Simulation summary

[r2SCAN + SOC] C7H2NBr2Cl in P21/m: spin-orbit-induced spin splitting in the valence band = 0.00 meV, α (VB spin splitting) = 0.00 eV Å, conduction-band spin splitting Δc = 0.00 meV, coefficient α of the linear-in-k spin splitting in the conduction band = 0.00 eV Å
[r2SCAN+rVV10] C15H10BrClO3 in P-1, triclinic: Cl quadrupolar coupling magnitude = 68.3 MHz, highest NQR transition frequency for Cl = 34.3 MHz
[r2SCAN] Mn4Se5S in C2/m, monoclinic: Mn 3d PDOS at EF (states/eV/Mn atom) = 0.15, Se 4p PDOS at EF (states/eV/Se atom) = 0.35, S 3p PDOS at EF (states/eV/S atom) = 0.34
[r2SCAN] Sr2Au3GaSn4 in P-4m2: absorption cross section per unit volume of a small sphere in water from 400 to 700 nm = 16 μm²/μm³, absorption cross section per unit volume of a small sphere in water from 700 to 1350 nm = 6.1 μm²/μm³
[r2SCAN] Sc-Pd-Cu-Zn compound Sc4Pd2CuZn in R-3m, rhombohedral: bulk modulus B0 = 105 GPa
[r2SCAN+rVV10] uranium monobismuthide in Pm-3m, cubic: V/N = 28.0 Å³ per atom [measured: UBi (Fm-3m): volume = 32.22 Å³/atom (diffraction)]
[r2SCAN] potassium beryllium arsenide (K2Be5As4) in Cmcm, orthorhombic: average electron effective mass = 0.47 m₀
[r2SCAN] manganese gallium silicide (Mn5Ga2Si) in I4/mmm, tetragonal: number of electrons in occupied 3d states per Mn atom = 5.8, DOS-weighted average of E − EF over occupied Mn 3d states = -2.68 eV, number of electrons in occupied 4s states per Ga atom = 1.1, DOS-weighted average of E − EF over occupied Ga 4s states = -7.67 eV, number of electrons in occupied 4p states per Ga atom = 2.5, DOS-weighted average of E − EF over occupied Ga 4p states = -4.33 eV
[HSE06] thallium indium chromium chloride (Tl2InCrCl6) in R-3, rhombohedral: max. abs. magnetic moment per Cr atom (within atomic spheres) = 2.79 μ_B
[HSE06] Rb2TeI2Br4 in I4/mmm: computed electronic band gap = 1.92 eV
[r2SCAN+rVV10] potassium beryllium plutonium selenide (KBePuSe3) in P21/m, monoclinic: Be quadrupolar coupling magnitude = 0.375 MHz, highest NQR transition frequency for Be = 0.190 MHz
[r2SCAN] NaCsGeF6 in Pbcm, orthorhombic: V/N = 16.0 Å³ per atom